Calculated properties

Crystal, Symmetry, Theory, Result, experiment
PtRh5Ta2, Pbam, DFT (r2SCAN), wavelength of the reflectance dip 720 nm; reflectance R(λ_dip) 52 %, -
Ba2Ga2Al, C2/m, DFT (r2SCAN), Fermi-level density of states 0.46 per eV per atom, -
Sc2Fe3Rh, P63/mmc, DFT (r2SCAN), principal EFG component Vzz at the Rh site -8.21 ×10²¹ V/m²; EFG asymmetry parameter η at the Rh site 0.00, -
CaMg2Sb2, P-3m1, r2SCAN+rVV10, bulk modulus divided by modulus of rigidity 1.48; speed of longitudinal sound waves 4.65 km s⁻¹; shear sound velocity 2.78 km s⁻¹; mean sound velocity vm 3.07 km s⁻¹; Debye temperature (ΘD) 301 K; lower limit of lattice thermal conductivity 0.61 W/mK, "longitudinal speed of sound 4.33 km/s (polycrystal), transverse speed of sound 2.716 km/s (polycrystal)"
anti-B-sesquioxide-type Mg3N2, -, r2SCAN shifted to the HSE06 gap, "zero-frequency electronic refractive index 2.19; high-frequency dielectric constant 4.80; refractive index at 589 nm 2.31; zero-frequency electronic birefringence Δn(0) 0.119; 589 nm birefringence 0.141; E_onset (direct absorption, α = 1/μm) 2.72 eV", "Mg3N2 (Ia-3): refractive index 2.3 (film, at 886 nm, spectroscopic ellipsometry)"
Pt2PdMg3, Cmmm, DFT (r2SCAN), mean atomic volume 15.5 Å^3/atom, -
C15H11BrN2O, P-1, r2SCAN+rVV10 shifted to the HSE06 gap, "589 nm refractive index along an indicatrix axis inclined at 35° to b 1.60; n (λ = 589 nm, E at 50° to a) 1.98; 589 nm refractive index for polarization 41° off the c-axis 2.20", -
MnCu3, I4/mmm, DFT (r2SCAN), average partial charge on manganese by Bader partitioning 0.68 e; average partial charge on copper by Bader partitioning -0.23 e, -